Computed values

[PBEsol] Y2Sc3N5 (space group C2/m): unit cell dimension a = 10.86 Å, b-axis length = 3.282 Å, lattice parameter c = 8.048 Å, crystal density = 5.096 g/cm3, mean nearest-neighbour (NN) spacing = 2.247 Å, β (conventional cell) = 119.6 degrees
[PBE] W4Mo (space group #69): unit cell dimension a = 3.177 Å, b-axis length = 4.499 Å, lattice parameter c = 22.49 Å, crystal density = 17.18 g/cm3, mean nearest-neighbour (NN) spacing = 2.751 Å, shortest interatomic contact = 2.748 Å
[r2SCAN] Mg2Hg2SeS3 (space group #42), substitutional bromine on the sulfur site (site 1 of 2), 1 of 12 replaced: unit cell dimension a = 8.316 Å, b-axis length = 8.498 Å, lattice parameter c = 11.67 Å, mean dopant-site bond length (CN = 4) = 2.914 Å, volume change per atom = 2.671 %
[r2SCAN] GeSi3 (space group #187), substitutional phosphorus on the silicon site (site 3 of 3), 4.17% P doping: unit cell dimension a = 3.872 Å, lattice parameter c = 12.71 Å, mean dopant-site bond length (CN = 4) = 2.387 Å, volume change per atom = -0.324 %
[PBE] RuNiAgAl2 (space group #107), substitutional iridium on the ruthenium site, 1 of 5 replaced: unit cell dimension a = 3.152 Å, lattice parameter c = 14.42 Å, mean dopant-site bond length (CN = 9) = 2.696 Å, volume change per atom = 0.206 %
[PBE] SnSi2Ge3 (space group #156): unit cell dimension a = 4.104 Å, lattice parameter c = 10.10 Å
[PBEsol] FeCo2 (space group P-3m1), Pt substituting for Fe, 25% Pt: unit cell dimension a = 2.515 Å, lattice parameter c = 6.124 Å, mean dopant-site bond length (CN = 12) = 2.536 Å, volume change per atom = 3.875 %
[PBE+D3(BJ)] 3R-tantalum(IV) sulfide: unit cell dimension a = 3.300 Å, lattice parameter c = 17.86 Å, crystal density = 7.247 g/cm3, mean nearest-neighbour (NN) spacing = 2.466 Å, mean spacing of neighbouring layers = 5.954 Å; vs measured: a = 3.32, c = 17.94 Å (3-layer polytype, powder X-ray diffraction); TaS2 (hexagonal, P63/mmc): density 6.86 g/cm³
[PBE+D3(BJ)] SnSSe (space group #156), substitutional phosphorus on the sulfur site (site 3 of 3), 1 of 12 replaced: unit cell dimension a = 3.772 Å, lattice parameter c = 17.36 Å, mean dopant-site bond length (CN = 3) = 2.598 Å, volume change per atom = -1.472 %
[PBE] hcp copper: unit cell dimension a = 2.565 Å, lattice parameter c = 4.243 Å
[PBE] KBa2AsBr2 (space group Amm2), Ca substituting for Ba, 1 in 8: unit cell dimension a = 12.54 Å, b-axis length = 4.605 Å, lattice parameter c = 7.976 Å, mean dopant-site bond length (CN = 7) = 3.352 Å, volume change per atom = -2.141 %
[PBEsol] galena (lead sulphide) (space group #225): unit cell dimension a = 5.903 Å, crystal density = 7.727 g/cm3, mean nearest-neighbour (NN) spacing = 2.951 Å, shortest interatomic contact = 2.951 Å; vs measured: a = 5.936 Å (galena), density 7500 kg/m³ (cubic, 299 K)
[PBEsol] Fe5Co2Ni3 (space group P2/m): unit cell dimension a = 4.306 Å, b-axis length = 2.462 Å, lattice parameter c = 10.24 Å, β (conventional cell) = 98.28 degrees
[PBEsol] RbAgF3 (space group #140), substitutional cesium on the rubidium site, 1 of 6 replaced: unit cell dimension a = 6.178 Å, lattice parameter c = 8.657 Å, mean dopant-site bond length (CN = 12) = 3.114 Å, volume change per atom = 0.716 %
[LDA] Bi3Se4, Cl substituting for Se (3-fold site) in a sheet, 1 in 16: unit cell dimension a = 4.276 Å, z_max − z_min of the atomic positions = 9.724 Å, mean dopant-site bond length (CN = 3) = 2.884 Å, relative change in area per atom = 1.948 %
[PBE] BaAgAs (space group P63/mmc), Zn substituting for Ag, 1 in 8: unit cell dimension a = 4.632 Å, lattice parameter c = 9.186 Å, mean dopant-site bond length (CN = 3) = 2.592 Å, volume change per atom = -0.210 %
[PBE+D3(BJ)] SnMoS4 (space group #8): unit cell dimension a = 11.42 Å, b-axis length = 3.353 Å, lattice parameter c = 6.231 Å, crystal density = 4.855 g/cm3, mean nearest-neighbour (NN) spacing = 2.440 Å, β (conventional cell) = 100.5 degrees
[PBEsol] ZnSiCS, (11-20) surface slab, approximately 8 Å thick, indexed in the unit cell of the ordered structure: unit cell dimension a = 5.715 Å, b-axis length = 6.182 Å, mean nearest-neighbour (NN) spacing = 1.969 Å, z_max − z_min of the atomic positions = 7.688 Å
[PBE] SnSi7 (space group #215), substitutional gallium on the silicon site (next to 3 Si and 1 Sn), 1 of 28 replaced: unit cell dimension a = 5.619 Å, mean dopant-site bond length (CN = 4) = 2.466 Å, volume change per atom = 0.443 %
[PBEsol] Sn3Ge2Pb (space group #44): unit cell dimension a = 4.434 Å, b-axis length = 13.39 Å, lattice parameter c = 6.345 Å, crystal density = 6.249 g/cm3, mean nearest-neighbour (NN) spacing = 2.693 Å, shortest interatomic contact = 2.653 Å
[PBEsol] wurtzite cadmium(II) selenide (space group #186): unit cell dimension a = 4.302 Å, lattice parameter c = 7.021 Å, crystal density = 5.648 g/cm3, mean nearest-neighbour (NN) spacing = 2.633 Å, mean interatomic distance between selenium and its 4 nearest neighbouring atoms = 2.634 Å; vs measured: a = 6.05 Å, density 5.673 g/cm³ (cadmoselite, hexagonal, 298 K, X-ray cell volume)
[PBEsol] MgAg2GeTe4 (space group #5): unit cell dimension a = 8.916 Å, b-axis length = 12.43 Å, lattice parameter c = 6.306 Å, crystal density = 5.528 g/cm3, mean nearest-neighbour (NN) spacing = 2.669 Å, mean interatomic distance between germanium and its 4 nearest neighbouring atoms = 2.620 Å
[PBE] HfZrTiN3 (space group #156), substitutional scandium on the zirconium site, 1 of 4 replaced: unit cell dimension a = 3.166 Å, lattice parameter c = 7.681 Å, mean dopant-site bond length (CN = 6) = 2.262 Å, volume change per atom = -0.566 %
[LDA] HfTaC2 (space group R-3m): unit cell dimension a = 3.175 Å, lattice parameter c = 15.61 Å
[PBE] TiSiC2 (space group #156), substitutional scandium on the titanium site (site 2 of 3), 1 of 9 replaced: unit cell dimension a = 3.212 Å, lattice parameter c = 16.07 Å, mean dopant-site bond length (CN = 4) = 2.182 Å, volume change per atom = 1.086 %
[PBEsol] GaAlNAs (space group #156), substitutional zinc on the gallium site, 11.1% Zn doping: unit cell dimension a = 3.490 Å, lattice parameter c = 6.030 Å, average distance from the dopant site to its nearest neighbor = 1.966 Å, volume change per atom = -0.990 %
[PBEsol] GaAl2B2N5 (space group R3m), Si substituting for B (site 2 of 2), 12.5% Si: unit cell dimension a = 2.939 Å, lattice parameter c = 36.13 Å, average distance from the dopant site to its nearest neighbor = 1.755 Å, volume change per atom = 2.029 %
[r²SCAN+D3(BJ)] guanajuatite (bismuth triselenide): unit cell dimension a = 11.97 Å, b-axis length = 4.118 Å, lattice parameter c = 11.53 Å, crystal density = 7.654 g/cm3, mean nearest-neighbour (NN) spacing = 2.776 Å, mean spacing of neighbouring layers = 5.983 Å; vs measured: a = 11.83, b = 4.09, c = 11.62 Å (diffraction, on the paper's own axes); Bi2Se3 (R-3m): density 7.7 g/cm³ (293 K)
[PBE] HfZr4N5 (space group #12): unit cell dimension a = 10.77 Å, b-axis length = 3.236 Å, lattice parameter c = 7.950 Å
[PBEsol] Co2AlSi2 (space group #164): unit cell dimension a = 3.895 Å, lattice parameter c = 4.583 Å, crystal density = 5.543 g/cm3, mean nearest-neighbour (NN) spacing = 2.272 Å, shortest interatomic contact = 2.248 Å
[r2SCAN] YIn3N4 (space group #221), substitutional carbon on the nitrogen site (next to 4 In and 2 Y), 1 of 16 replaced: unit cell dimension a = 4.742 Å, mean dopant-site bond length (CN = 6) = 2.376 Å, volume change per atom = 0.621 %
[PBE] B2 AlRh: unit cell dimension a = 3.002 Å; vs measured: a = 2.99 Å (CsCl type)